{"compound": "LuSF", "space_group": "R-3m, rhombohedral", "system": "sheared by +3.38% between the [0001] and [11-20] axes", "method": "PBEsol", "remark": "without LO-TO splitting", "highest Γ-point phonon frequency [cm⁻¹]": 464}
{"compound": "AlSc2N3", "space_group": "Cmc2_1, orthorhombic", "method": "PET-OMAD-S (machine-learned potential)", "remark": "without LO-TO splitting", "highest Γ-point phonon frequency [cm⁻¹]": 697}
{"compound": "Mg5Mn2Se3Te4", "space_group": "R3m", "method": "PET-OMat-S+D3(BJ) (machine-learned potential)", "remark": "without LO-TO splitting", "highest Γ-point phonon frequency [cm⁻¹]": 301}
{"compound": "yttrium titanium tantalate", "space_group": "P-31c, trigonal", "method": "SevenNet-l3i5 (machine-learned potential)", "remark": "without LO-TO splitting", "highest Γ-point phonon frequency [cm⁻¹]": 726}
{"compound": "AlCd3ScO6", "space_group": "R3m, rhombohedral", "method": "MACE-MPA-0 (machine-learned potential)", "remark": "without LO-TO splitting", "highest Γ-point phonon frequency [cm⁻¹]": 634}
{"compound": "Pd4Pt2Cu2Ru", "space_group": "Imm2, orthorhombic", "method": "PET-OMat-S (machine-learned potential)", "remark": "without LO-TO splitting", "highest Γ-point phonon frequency [cm⁻¹]": 202}
{"compound": "Tl4Rh6NbTi", "space_group": "Cmmm, orthorhombic", "method": "PET-MAD-S 1.6 (machine-learned potential)", "remark": "without LO-TO splitting", "highest Γ-point phonon frequency [cm⁻¹]": 301}
{"compound": "ordered Mg0.5Hg0.5Te", "space_group": "C2/c, monoclinic", "method": "r2SCAN", "remark": "without LO-TO splitting", "highest Γ-point phonon frequency [cm⁻¹]": 281}
{"compound": "ludlockite Fe4PbAs10O22", "system": "biaxial ε∥ = -1%, (001) plane", "method": "rVV10", "remark": "not the ground state; without LO-TO splitting", "highest Γ-point phonon frequency [cm⁻¹]": 726}
{"compound": "CoMnP", "space_group": "P-62m, hexagonal", "method": "SevenNet-l3i5 (machine-learned potential)", "remark": "without LO-TO splitting", "highest Γ-point phonon frequency [cm⁻¹]": 393}
{"compound": "Zn2Pb3S2Te3", "space_group": "Imm2, orthorhombic", "method": "PET-MAD-S 1.6 (machine-learned potential)", "remark": "without LO-TO splitting", "highest Γ-point phonon frequency [cm⁻¹]": 242}
{"compound": "SnCdPb2Se4", "space_group": "Cmmm, orthorhombic", "method": "PET-MAD-S 1.6 (machine-learned potential)", "remark": "without LO-TO splitting", "highest Γ-point phonon frequency [cm⁻¹]": 156}
{"compound": "Al6CuNiRu2", "space_group": "Amm2, orthorhombic", "method": "PET-OMat-S (machine-learned potential)", "remark": "without LO-TO splitting", "highest Γ-point phonon frequency [cm⁻¹]": 372}
{"compound": "potassium metaarsenate", "space_group": "Immm, orthorhombic", "method": "MACE-MPA-0 (machine-learned potential)", "remark": "without LO-TO splitting", "highest Γ-point phonon frequency [cm⁻¹]": 926}
{"compound": "CuLi2AsS4", "space_group": "Pc, monoclinic", "method": "PET-MAD-S 1.6 (machine-learned potential)", "remark": "without LO-TO splitting", "highest Γ-point phonon frequency [cm⁻¹]": 406}
{"compound": "Au5La", "space_group": "F-43m, cubic", "method": "HSE06", "remark": "without LO-TO splitting", "highest Γ-point phonon frequency [cm⁻¹]": 204}
{"compound": "AgGaBa2O4", "space_group": "P4/mmm, tetragonal", "method": "SevenNet-0 (machine-learned potential)", "remark": "without LO-TO splitting", "highest Γ-point phonon frequency [cm⁻¹]": 520}
{"compound": "YInPo2", "space_group": "R-3m, rhombohedral", "method": "PBEsol", "remark": "without LO-TO splitting", "highest Γ-point phonon frequency [cm⁻¹]": 165}
{"compound": "Pb2CaS3", "space_group": "P-3m1, trigonal", "method": "PBEsol", "remark": "without LO-TO splitting", "highest Γ-point phonon frequency [cm⁻¹]": 262}
{"compound": "Pd3CrAs2", "space_group": "Ibam, orthorhombic", "method": "PBEsol", "remark": "without LO-TO splitting", "highest Γ-point phonon frequency [cm⁻¹]": 340}
{"compound": "IrMoTaV", "space_group": "F-43m, cubic", "method": "PBEsol", "remark": "without LO-TO splitting", "highest Γ-point phonon frequency [cm⁻¹]": 225}
{"compound": "GaZnRuIr", "space_group": "F-43m, cubic", "method": "PBEsol", "remark": "without LO-TO splitting", "highest Γ-point phonon frequency [cm⁻¹]": 231}
{"compound": "C20H18", "space_group": "C2", "system": "at 3 GPa", "method": "rVV10", "remark": "without LO-TO splitting", "highest Γ-point phonon frequency [cm⁻¹]": 3136}
{"compound": "Cu3Au-type Cu3Pt", "method": "PET-OMat-S (machine-learned potential)", "remark": "without LO-TO splitting", "highest Γ-point phonon frequency [cm⁻¹]": 225}
{"compound": "Ni7Co", "space_group": "I4/mmm, tetragonal", "method": "PET-OMat-S (machine-learned potential)", "remark": "without LO-TO splitting", "highest Γ-point phonon frequency [cm⁻¹]": 285}
{"compound": "ordered Si0.5Ge0.375Sn0.125", "space_group": "Pmm2, orthorhombic", "method": "GFN1-xTB (tight binding)", "remark": "without LO-TO splitting", "highest Γ-point phonon frequency [cm⁻¹]": 354}
{"compound": "semseyite (Pb9Sb8S21)", "system": "sheared by +2.25% between the [100] and [010] axes", "method": "PBEsol", "remark": "without LO-TO splitting", "highest Γ-point phonon frequency [cm⁻¹]": 330}
{"compound": "SrRh2O6", "space_group": "P-31m", "method": "r2SCAN", "remark": "doubtful; without LO-TO splitting", "highest Γ-point phonon frequency [cm⁻¹]": 644}
{"compound": "PtZnO3", "space_group": "Cmmm, orthorhombic", "method": "MACE-MPA-0 (machine-learned potential)", "remark": "without LO-TO splitting", "highest Γ-point phonon frequency [cm⁻¹]": 624}
{"compound": "C14H8S6", "space_group": "P2_1/c, monoclinic", "system": "under 3 GPa", "method": "rVV10", "remark": "without LO-TO splitting", "highest Γ-point phonon frequency [cm⁻¹]": 3228}
{"compound": "ferroelectric LiNbO3", "space_group": "R3c", "observed": "LiNbO3 (R-3): highest zone-centre phonon = 738 cm⁻¹ (powder, Raman scattering)", "method": "PBEsol", "remark": "without LO-TO splitting", "highest Γ-point phonon frequency [cm⁻¹]": 877}
{"compound": "ordered Cd0.5Zn0.5Se0.875Te0.125", "space_group": "Pmm2, orthorhombic", "method": "PET-OMat-S (machine-learned potential)", "remark": "without LO-TO splitting", "highest Γ-point phonon frequency [cm⁻¹]": 207}